Computed values

NaCl-type HgO, at 4 GPa / MACE-MPA-0 (machine-learned potential) / atomic volume: 14.6 Å³/atom [measured: HgO (Imm2) at ambient pressure: volume = 16.13 Å³/atom (diffraction)]
C₆H₂₂Br₄N₂Sn (No. 2) / rVV10 / lowest zone-center optical phonon frequency (negative if imaginary): 36.27 cm-1
S₈Sn₂TaW (No. 156) / r²SCAN / calculated E_gap: 0.00 eV
As₂CuK₄Rb (No. 166), on the lattice of RbK4CuSb2 / HSE06 / calculated E_gap: 0.76 eV
Ag₃Pd₈ (No. 12), on the lattice of Pd8Cu3 / r²SCAN / mean nearest-neighbor separation: 2.692 angstrom / ⟨d_NN⟩ (Ag site, 12-fold coordination): 2.716 angstrom
AgAl₂Cu₂Ni₃ (No. 47) / r²SCAN+rVV10 / heat of formation: -0.25 eV per atom
C₆H₂Cl₂O₄ (No. 14), at 1.5 GPa / HSE06+D3(BJ) / calculated E_g^dir: 1.924 eV / harmonic average of the effective mass of holes over crystal directions: 2.559 m0
Ag₂S₃SnTeZn (No. 8), Cm order with 50% unlike pairs / GGA-PBEsol / total energy with respect to the Cm configuration with 100% unlike-atom pairs: 32.97 meV/atom
Al₂CuIr (No. 67) / RPA@r²SCAN / heat of formation: -0.69 eV per atom
CuIn₂V (No. 123) / N12 / atomic volume: 16.7 Å³/atom
Fe₅Si (No. 12), no spin / OFR2 / average DOS within approximately ±0.2 eV of the Fermi level: 1.546 states/eV per atom / ΔE relative to the FM-initialized calculation: 291.6 meV per Fe atom
Y3Ta2N5O2 (I4/mmm), at 10 GPa / GGA-PBEsol (remark: doubtful: the gap is so narrow that the bands may be inverted) / harmonic average of the effective mass of holes over crystal directions: 0.134 m0